When unstrained Pb3O4 (red lead, P42/mbc) is measured, the band gap is 2.14 eV. Pb3O4 in Pbam (-0.75% biaxial strain in the (100) plane) was studied in M06-SX, where its calculated VBM–CBM gap equals 2.16 eV.
Within HSEsol, Ge2 Pt3 Si1 Ti3 in #119 is found to have a calculated VBM–CBM gap of 1.63 eV.
β-trigermanium tetranitride in #176 was studied in PBEsol+D3(BJ), where its calculated VBM–CBM gap equals 2.09 eV.
Within DFT-LDA, zircon-type bismuth vanadium tetraoxide is found to have a calculated VBM–CBM gap of 2.57 eV.
Within HSE06+D3, Br1 C2 N1 O1 in #2 is found to have a calculated VBM–CBM gap of 4.58 eV.
As1 Au1 Te4 in #12 (-0.75% uniaxial strain along [100]) was studied in optB86b-vdW, where its calculated VBM–CBM gap equals 0.00 eV.
RhNiCuAl3 in P4mm was studied in GGA-PBEsol, where its calculated VBM–CBM gap equals 0.00 eV.
Sr2AgAl in Amm2 was studied in HSE06 hybrid DFT, where its calculated VBM–CBM gap equals 0.00 eV.
Au2Ga2Se3Te in R3m (on the lattice of Tl2Ga2Se3Te) was studied in r2SCAN+D3(BJ), where its calculated VBM–CBM gap equals 0.00 eV.
When unstrained SnS (orthorhombic (GeS-type, Pnma)) is measured, the band gap is 1.09 eV (single crystal, 300 K, optical absorption). Within GGA-PBEsol, alpha-stannous sulfide in #62 (+1.5% biaxial strain in the (001) plane) is found to have a calculated VBM–CBM gap of 0.55 eV.
Experimentally, Al0.5In0.5N (alloy, wurtzite, P63mc) has an optical gap of 2.56 eV (film, sputtered on sapphire, degenerate n-type 10^20-10^21 cm-3, Burstein-Moss shifted). Within DFT-LDA, InAlN2 in P3m1 (+0.5% biaxial strain in the (11-20) plane) is found to have a calculated VBM–CBM gap of 0.92 eV.
Within optB88-vdW, Cr1 Si4 W1 in #22 is found to have a calculated VBM–CBM gap of 0.00 eV.